According to DFT-PBEsol, ordered Cs1.5Rb0.5NaSb (space group P3m1) has a theoretical band gap of 0.49 eV.

At the revM11 level, CdAlSbSe (space group R3m) shows a theoretical band gap of 5.35 eV.

According to PBE0-1/3, CsYCdBr6 (space group P312) has a theoretical band gap of 5.98 eV.

At the AM05 level, MgY4Se7 (space group Cm) (+2% uniaxial strain along [010]) shows a theoretical band gap of 0.67 eV.

At the DFT-HSE06 level, Mg2AgInS4 (space group Cm) shows a theoretical band gap of 1.74 eV.

At the DFT-r2SCAN level, BaZn2AgGe (space group I4mm) (on the lattice of BaMg2AgGe) shows a theoretical band gap of 0.00 eV.

According to DFT-PBEsol, CaY2Pt2Au (space group I4mm) has a theoretical band gap of 0.00 eV.

According to DFT-r2SCAN, ordered AgGaSe0.5S0.5Te (space group C2) (+1% equibiaxial strain in (001)) has a theoretical band gap of 0.94 eV.

According to DFT-HSE06, HfMoCo4 (space group F-43m) has a theoretical band gap of 0.00 eV.

According to GLLB-SC, B20 RuGe (-1% [111] uniaxial strain) (remark: doubtful: the gap is so narrow that the bands may be crossed or inverted) has a theoretical band gap of 0.14 eV. As measured, unstrained RuGe (B20 cubic, P213) has a band gap of 0.15 eV (ceramic, electrical resistivity).

According to HSE12s+SOC, Li2Ag2TiS4 (space group C222) has a theoretical band gap of 2.59 eV.

At the DFT-HSE06 level, TiNi2Al3 (space group P4/mmm) (lattice parameters set to CoNi2Al3 values) shows a theoretical band gap of 0.00 eV.

At the DFT-r2SCAN level, BaZnGa (space group Imm2) (lattice parameters set to SrZnGa values) shows a theoretical band gap of 0.00 eV.

At the DFT-r2SCAN level, CuAl3P2Se2 (space group P-4m2) (+1% biaxial strain in the (001) plane) shows a theoretical band gap of 1.17 eV.

At the r²SCAN+rVV10 level, CsLi2Bi (space group Pmmn) shows a theoretical band gap of 0.72 eV.

At the TPSSh level, Tl2ZnGeS4 (space group I-42m) (lattice parameters set to Tl2CdGeS4 values) shows a theoretical band gap of 1.54 eV.

At the MS1 level, Sr3NF3 (space group P21/m) (lattice parameters set to Ba3NF3 values) shows a theoretical band gap of 1.77 eV.

According to M06-SX, cadmium(II) selenide (space group Pmmn) has a theoretical band gap of 1.68 eV. Experiment gives CdSe (phase not stated) a band gap of 1.74 eV (direct, approximate).

According to DFT-HSE06, ScCu4Cd (space group F-43m) (+2.4% biaxial strain in the (110) plane, other dimensions held) has a theoretical band gap of 0.00 eV.

At the r²SCAN+SOC level, GaAl3P2As2 (space group R3m) shows a theoretical band gap of 1.65 eV.

According to DFT-PBEsol, K2HgSnSe4 (space group I-42m) (-3% equibiaxial strain in (001)) has a theoretical band gap of 1.34 eV. As measured, unstrained K2HgSnSe4 (tetragonal) has a band gap of 2.01 eV.

According to SCAN0, cinnabar (mercury(II) sulfide) (space group P3221) has a theoretical band gap of 3.16 eV. As measured, HgS (P3221) has a band gap of 2.0 eV (red form).

At the TM level, Nb4SnC2P (space group P-6m2) shows a theoretical band gap of 0.00 eV.

At the DFT-HSE06 level, pyrochlore lutetium dititanate (-1% [001] uniaxial strain) shows a theoretical band gap of 4.28 eV.